| formula | symmetry | case | method | remark | result | measured |
|---|---|---|---|---|---|---|
| tetragonal Zr2Pd2InBi | I-42d | - | PBEsol | - | formation energy -0.64 eV per atom | - |
| rhombohedral Mg2Be2ZnTe5 | R3m | at 1 GPa | HSE06 | - | density of states within about 0.2 eV of the Fermi level 0.143 states/eV per atom | - |
| orthorhombic BaSr3O3 | Imm2 | - | PBEsol | doubtful: the gap is so narrow that the bands may be inverted | hole mass (harmonic mean over directions) 0.463 m_e | - |
| tetragonal Sc2AuAl | P4/mmm | - | vdW-DF3-opt1 | - | density of states within about 0.2 eV of the Fermi level 0.720 states/eV per atom; mean Fermi velocity 3.235 10⁵ m/s | - |
| tetragonal La2ErAg | I4/mmm | - | PBEsol | - | density 7.882 g/cm³; mean distance to the nearest neighbour 3.236 Å; lattice constant a 5.228 Å; lattice constant c 17.05 Å; mean distance from the Er site to its 4 nearest neighbours 3.094 Å | - |
| trigonal AgGaS2 (silver gallium disulfide) | P3m1 | uniaxial strain ∥ [11-20]: -3% | LDA | doubtful: the cells may differ in a second way, such as a distortion that only some of them made, so their differences needn't come from the stated change | electron effective mass 0.37 electron masses | - |
| hexagonal CaMg6Lu | P-6m2 | - | MACE-MPA-0 (machine-learned potential) | - | bulk modulus 36 GPa | - |
| cubic Lu2Ni2O7 | Fd-3m | - | HISS | - | electron effective mass 0.80 electron masses | - |
| hexagonal W3Co2Al3 | P-62m | +2.4% (11-20) biaxial strain, out-of-plane dimension fixed | r2SCAN | - | calculated band gap 0.00 eV | - |
| hexagonal PtGe (platinum monogermanide) | P6_3/mmc | in the unit cell of ZrGe | r2SCAN | - | mean distance to the nearest neighbour 2.783 Å; mean distance from the Pt site to its 6 nearest neighbours 2.783 Å | - |
| triclinic Al5GaN5As | P1 | (001) biaxial strain, ε = +1.2% | PBEsol | - | volume 12.3 Å³ per atom | - |
| cubic GdPd3B | Pm-3m | - | PBEsol | - | volume 15.6 Å³ per atom | volume 14.25 Å³/atom (diffraction) |
| orthorhombic YSn2 | Cmcm | - | PBEsol | - | density of states within about 0.2 eV of the Fermi level 0.434 states/eV per atom | - |
| trigonal BaMg2P2O8 | P-3 | (0001) biaxial strain, ε = -1% | rSCAN | doubtful | hole mass (harmonic mean over directions) 8.925 m_e | - |
| triclinic Ba8Sn3GeP8 | P1 | - | r2SCANh | - | calculated band gap 0.95 eV | - |
| tetragonal Ta2Cr | I4/mmm | uniaxial strain ∥ [110]: +0.5% | r2SCAN | - | mean transverse strain -0.222 % | - |